Within r²SCAN+rVV10, Al2GeSe (I-42d, #122) is found to have a bulk modulus of 65 GPa.
Within r2SCAN, Sc3Ir2Cu (P-3m1, #164) is found to have a bulk modulus of 148 GPa.
Li4BeCl6 (Cc, #9) was studied in r²SCAN+rVV10, where its bulk modulus equals 23 GPa.
ScMoB4 (Immm, #71) was studied in r2SCAN, where its bulk modulus equals 256 GPa.
Within r²SCAN+rVV10, calcite-type InBO3 (R-3c) is found to have a bulk modulus of 179 GPa. When it is measured, the bulk modulus is 158 GPa (synchrotron powder XRD in a diamond anvil cell at room temperature).
Bi2MgMnO6 (P21/c) was studied in r²SCAN+U, where its bulk modulus equals 111 GPa.
Th3HgC (Pm-3m, #221) was studied in r2SCAN, where its bulk modulus equals 91 GPa.
Fe2CoAl (F-43m, #216) was studied in r2SCAN, where its bulk modulus equals 166 GPa.
Na3AlAs2 (Ibam) was studied in r²SCAN+rVV10, where its bulk modulus equals 25 GPa.
Within r2SCAN, Ti3W13 (Amm2, #38) is found to have a bulk modulus of 272 GPa.
AgMg2GaSe4 (Pmn2_1, #31) was studied in r²SCAN+rVV10, where its bulk modulus equals 55 GPa.
Within r2SCAN, LiNiMnO4 (Imma, #74) is found to have a bulk modulus of 144 GPa.
Within r2SCAN, WC-type VN (P-6m2, #187) is found to have a bulk modulus of 358 GPa. Experiment gives VN (Fm-3m) a bulk modulus of 268 GPa (single crystal, film, Voigt-Reuss-Hill average of measured single-crystal elastic constants).
Within r2SCAN, MgCr2B6 (Immm) is found to have a bulk modulus of 173 GPa.
ScAsS (Pnma, #62) was studied in r2SCAN, where its bulk modulus equals 96 GPa.
Li3Ho5S8 (R-3m, #166) was studied in r2SCAN, where its bulk modulus equals 70 GPa.
Within r2SCAN, CuVF6 (P-1, #2) is found to have a bulk modulus of 30 GPa.
Ga4GeSb2Te (I-42m) was studied in r²SCAN+rVV10, where its bulk modulus equals 55 GPa.
Within r2SCAN, orthorhombic YVO3 is found to have a bulk modulus of 199 GPa.
Within r2SCAN, Mn6RuRh (P4/mmm, #123) is found to have a bulk modulus of 125 GPa.
Within r²SCAN+rVV10, Li2MgSiS4 (Pmn2_1, #31) is found to have a bulk modulus of 46 GPa.
Sc4PdZn3 (P4/mmm, #123) was studied in r2SCAN, where its bulk modulus equals 90 GPa.
MnCoGa2 (P4/mmm, #123) was studied in r2SCAN, where its bulk modulus equals 117 GPa.
LaCoTeO6 (P-31c, #163) was studied in r²SCAN+U, where its bulk modulus equals 155 GPa.